Formula  Symmetry  experiment  Functional  Calculated energy band gap [eV]
Ga2 S2 Sb1  P-3  -  HSE06  0.31
As1 S1 Y1 Zr1  P4/nmm  -  r2SCAN  0.00
B4 Co3 Ir1  Pm  -  r2SCAN  0.00
Cu4 Te6 Zr3  C2/m  -  r2SCAN+rVV10  0.00
Cu1 K1 S3 Zr1  Cmcm  band gap = 1.4 eV (powder, diffuse reflectance)  HSE06  1.54
Sn3SiO4(PO4)2  P1  -  HSE06  4.85
Ce1 N8 Ta1 Y5  Immm  -  r2SCAN  0.81
Cd15 Ga16 N16 O16 Sn1  P1  -  HSE06  1.25
Ge2 O6 Si1  P42/mnm  -  HSEsol  5.04
Ba1 Pt1 Ra1  P3m1  -  r2SCAN+rVV10  0.00
Ba3 Bi2 Mg1 O9  P63/mmc  -  HSE06  2.90
O4 Pb1 U1  Pbcm  -  HSE06+D3  3.13